Computed values

MACE-MPA-0 (machine-learned potential) run on Zr5Sb (space group Cmmm, No. 65) (remark: doubtful: it relaxed to a cell whose proportions differ from the given one's by over 8%; without LO-TO splitting) finished: highest-frequency Γ mode without LO–TO splitting = 150 1/cm
PET-MAD-S 1.6 (machine-learned potential) run on SbGa3S4Te2 (space group Cm, No. 8) (remark: without LO-TO splitting) finished: highest-frequency Γ mode without LO–TO splitting = 360 1/cm
PET-OMat-S (machine-learned potential) run on Hg6La2SiGe (space group Amm2, No. 38) (remark: without LO-TO splitting) finished: highest-frequency Γ mode without LO–TO splitting = 286 1/cm
DFT (PBEsol) run on Pd12TiSc3 (space group P-3m1, No. 164) (remark: without LO-TO splitting) finished: highest-frequency Γ mode without LO–TO splitting = 233 1/cm
r²SCAN+rVV10 run on SiS2 (silicon disulfide) (space group P2_1/c, No. 14), lattice fixed to that of GeS2 (remark: without LO-TO splitting) finished: highest-frequency Γ mode without LO–TO splitting = 615 1/cm; vs experimental value: unstrained SiS2 (bulk chain structure of edge-sharing tetrahedra, Ibam): highest zone-centre phonon = 630 cm⁻¹ (Raman)
PET-OMAD-S (machine-learned potential) run on Sb3Al5N7P (space group P3m1, No. 156) (remark: without LO-TO splitting) finished: highest-frequency Γ mode without LO–TO splitting = 730 1/cm
DFT (PBEsol) run on MoTaV4Zr2Ge4 (space group I4mm, No. 107) (remark: without LO-TO splitting) finished: highest-frequency Γ mode without LO–TO splitting = 320 1/cm
SevenNet-0 (machine-learned potential) run on Cd3IrTa4 (space group Pmmm, No. 47) (remark: doubtful: it relaxed to a cell whose proportions differ from the given one's by over 8%; without LO-TO splitting) finished: highest-frequency Γ mode without LO–TO splitting = 182 1/cm
PET-OMAD-S (machine-learned potential) run on CsCl3 (space group R-3m, No. 166) (remark: without LO-TO splitting) finished: highest-frequency Γ mode without LO–TO splitting = 267 1/cm
PET-OMat-S (machine-learned potential) run on Mn4Co3Pd (space group P4/mmm) (remark: without LO-TO splitting) finished: highest-frequency Γ mode without LO–TO splitting = 295 1/cm
MACE-MPA-0 (machine-learned potential) run on MgAs4O8 (space group P-1, No. 2) (remark: without LO-TO splitting) finished: highest-frequency Γ mode without LO–TO splitting = 700 1/cm
PET-OMat-S (machine-learned potential) run on In3Ga4SbAs6 (space group R3m) (remark: without LO-TO splitting) finished: highest-frequency Γ mode without LO–TO splitting = 245 1/cm
DFT (PBEsol) run on Ga2Al5N4Bi3 (space group R3m, No. 160) (remark: without LO-TO splitting) finished: highest-frequency Γ mode without LO–TO splitting = 760 1/cm
rVV10 run on CSe2 (space group P42/mnm), at 6 GPa (remark: without LO-TO splitting) finished: highest-frequency Γ mode without LO–TO splitting = 1244 1/cm
DFT (r2SCAN) run on Sc2GeO5 (space group C2/c), -2% uniaxial strain along [010] (remark: without LO-TO splitting) finished: highest-frequency Γ mode without LO–TO splitting = 862 1/cm
DFT (PBEsol) run on BaNa2HfSe4 (space group I-42m) (remark: without LO-TO splitting) finished: highest-frequency Γ mode without LO–TO splitting = 234 1/cm
PET-MAD-S 1.6 (machine-learned potential) run on Ga2SSe2 (space group C2/m, No. 12) (remark: without LO-TO splitting) finished: highest-frequency Γ mode without LO–TO splitting = 318 1/cm
SevenNet-0 (machine-learned potential) run on MnAg2 (space group C2/m) (remark: without LO-TO splitting) finished: highest-frequency Γ mode without LO–TO splitting = 179 1/cm
PET-MAD-S 1.6 (machine-learned potential) run on Al4Ag5 (space group I4/mmm, No. 139) (remark: without LO-TO splitting) finished: highest-frequency Γ mode without LO–TO splitting = 263 1/cm
SevenNet-0 (machine-learned potential) run on Hf7Mg2O16 (space group R-3, No. 148) (remark: without LO-TO splitting) finished: highest-frequency Γ mode without LO–TO splitting = 768 1/cm
SevenNet-l3i5 (machine-learned potential) run on YInRu2O7 (space group Imma) (remark: not the ground state; without LO-TO splitting) finished: highest-frequency Γ mode without LO–TO splitting = 598 1/cm
MEAM (force field) run on NiCo2Fe5 (space group R3m, No. 160) (remark: without LO-TO splitting) finished: highest-frequency Γ mode without LO–TO splitting = 296 1/cm
PET-OMat-S (machine-learned potential) run on A15 SnV3 (remark: without LO-TO splitting) finished: highest-frequency Γ mode without LO–TO splitting = 247 1/cm
PET-OMat-S (machine-learned potential) run on MnIr5V2 (space group Amm2, No. 38) (remark: without LO-TO splitting) finished: highest-frequency Γ mode without LO–TO splitting = 233 1/cm